Calculated properties

CsNaMnH6 (space group F-43m) by TASK => maximum atom-resolved spin moment 3.388 Bohr magnetons
TiAg2Al5 (space group I4/mmm) by GGA-PBEsol => density of states within about 0.2 eV of the Fermi energy 0.253 states/eV per atom, isotropic shear modulus μ (Hill approximation) 61.71 GPa, Hill Young's modulus EH 155.7 GPa, c11 188.1 GPa, c12 75.04 GPa, c13 79.81 GPa
YTaN2O (space group P4mm) by LDA (remark: doubtful: it relaxed to a cell whose proportions differ from the given one's by over 8%) => theoretical direct band gap 1.101 eV; vs experiment: YTaN2O (alloy, Pnma): band gap 2.1 eV (diffuse reflectance)
bismuth phosphide (space group R-3m), at p = 0.5 GPa by r²SCAN => atomic volume 26.9 Å^3/atom
CsRbCa2Sb2 (space group P4mm) by PET-OMat-S (machine-learned potential) => c44 5.89 GPa, VRH Poisson's ratio 0.280, longitudinal wave velocity of the polycrystalline aggregate 2.877 km/s, polycrystalline transverse sound velocity 1.592 km/s, Debye temperature derived from elastic moduli 150.7 K
C34H20F4O2 (space group P-1), at p = 3 GPa by rVV10 => atomic volume 8.6 Å^3/atom; vs experiment: C34H20F4O2 (P-1) at ambient pressure: volume 10.09 Å³/atom (93 K, diffraction)
scheelite-type barium tungstate by mBEEF => atomic volume 17.3 Å^3/atom
InSiGe2C3N (space group Pm) by GGA-PBEsol => atomic volume 12.2 Å^3/atom
TaV2Ni6Zn3 (space group Cmmm) by AM05 => density of states within about 0.4 eV of the Fermi energy 0.662 states/eV per atom
Ta4CoW5 (space group P4/mmm), on the lattice of Ta4NbW5 by GGA-PBEsol => net magnetization 0.17 μ_B/atom
C12H8AgN5O3 (space group C2), at p = 1.5 GPa by r2SCAN+D3(BJ) => conduction-band effective mass 2.06 mₑ
Ag4Zn2SnSiO8 (space group P1), -2.4% biaxial strain in the (100) plane, other dimensions held by evGW0@r2SCAN => theoretical direct band gap 1.599 eV
Li6TaBiO8 (space group Fmm2), -3% uniaxial strain along [010], other dimensions held by GW (G0W0@PBEsol) => theoretical direct band gap 4.378 eV
BeTiIrGa (space group F-43m) by GGA-PBEsol (remark: doubtful) => conduction-band effective mass 3.97 mₑ
α-KrF2 (space group I4/mmm), at 1.5 GPa by rev-vdW-DF2 => conduction-band effective mass 0.96 mₑ
manganese aluminum (space group Pm-3m), uniaxial strain ε = -1.5% along [111] by LDA => atomic volume 11.8 Å^3/atom